Within DFT-PBE, Y4InN5 (R-3m) (remark: doubtful: it includes the strain energy of another functional's geometry) is found to have a formation enthalpy of -1.3 eV/atom. AlWMo2 (P2/m) (under biaxial strain of +1.6% in the (100) plane) was studied in WC, where its electronic density of states near the Fermi level (within about 0.2 eV) equals 0.681 states/eV per atom and its mean Fermi velocity ⟨vF⟩ equals 4.152 10⁵ m/s. CaMnTe2 (C2/m) (-2.25% uniaxial strain along [010]) was studied in HSE03, where its maximum local spin moment equals 4.476 Bohr magnetons. Within PET-OMat-S (machine-learned potential), Ni4PdCuSn2 (R-3m) is found to have a formation enthalpy of -0.2 eV/atom. Within DFT-r2SCAN, LuPb2AsS6 (P4/mmm) is found to have an atomic volume of 25 Å^3/atom. B5P3As2 (R3m) (-3% strain applied along the [0001] axis) was studied in DFT-PBEsol, where its static εr equals 10. Within DFT (LDA), rhombohedral BaTiO3 (under biaxial strain of +2.4% in the (0001) plane) is found to have an orientationally averaged effective hole mass (harmonic average) of 1.268 m₀, an E(ε) − E(0) of 14.43 meV/atom and a ⟨σ∥⟩ (tension positive) of 7.698 GPa. Within DFT-r2SCAN, Sr2HfNbO6 (P4/mmm) is found to have an atomic volume of 14 Å^3/atom. Within DFT-PBEsol, In4Al2P5Sb (Pm) (-3% strain applied along the [001] axis) is found to have an orientationally averaged effective hole mass (harmonic average) of 0.191 m₀, an E(ε) − E(0) of 7.618 meV/atom and a σ_uniaxial (tensile > 0) of -3.217 GPa. Within LDA (VWN), PbAlGeH (P3m1) (+3% uniaxial strain along [0001], other dimensions held) is found to have an electronic density of states near the Fermi level (within about 0.2 eV) of 0.128 states/eV per atom. Zn10SSe8Te (Cm) was studied in PBE+D3(BJ), where its electron effective mass equals 0.11 m₀. La2LuAlO6 (C2/m) (-1.2% strain applied along the [010] axis) was studied in optB88-vdW, where its calculated minimum direct band gap equals 3.901 eV. ZrSi3C4 (P3m1) was studied in GFN1-xTB (tight binding), where its atomic volume equals 13 Å^3/atom. LuTaO4 (Pnc2) was studied in MACE-MPA-0 (machine-learned potential), where its relative energy E_rel (reference: P2/c ordering) equals 21.60 meV/atom. Within DFT-PBE, Hf5ZrN6 (P-62m) (+2.25% uniaxial strain along [0001]) is found to have a mean strain normal to the load axis of -0.400 %. Within HSE06@PBE, 2H-MoTe2 (P63/mmc) is found to have a calculated band gap Eg of 1.1 eV. Experimentally, it has a band gap of 1.0 eV (2H). Within rVV10+U, ZnTlAlO4 (R3m) is found to have a calculated band gap Eg of 0.9 eV. LaAlO3 (P3m1) was studied in WC, where its calculated minimum direct band gap equals 2.414 eV. Experiment gives LaAlO3 (rhombohedral perovskite, R-3c) a band gap of 5.5 eV (single crystal, 300 K, VUV optical absorption). Within HSEsol, SnPb3Te4 (R3m) is found to have a calculated minimum direct band gap of 0.223 eV. Within PET-OMat-S (machine-learned potential), V6PtSi (Pm-3) (under biaxial strain of -0.75% in the (001) plane) is found to have a softest optical mode frequency at q = 0 (negative if unstable) of 132.3 cm-1. Within DFT-PBE, Mn2CoNi (Pmmm) (under 4 GPa) is found to have a net spin moment of 0.0 Bohr magnetons per atom. Cu7VAs4 (C2/c) was studied in DFT-PBE, where its net spin moment equals 0.0 Bohr magnetons per atom. Within DFT (LDA), Hg2BrI (I4mm) (+2% biaxial strain in the (110) plane) is found to have an orientationally averaged effective hole mass (harmonic average) of 0.470 m₀, an E(ε) − E(0) of 6.415 meV/atom and a ⟨σ∥⟩ (tension positive) of 1.589 GPa. Within DFT-PBE, Co6SnGeSi (P-6) is found to have a crystallographic density Dx of 8.236 g/cc, a mean NN distance of 2.322 Å, a lattice constant a of 6.120 Å, a unit-cell parameter c of 3.562 Å and an avg. 1NN shell distance (Co site) of 2.616 Å.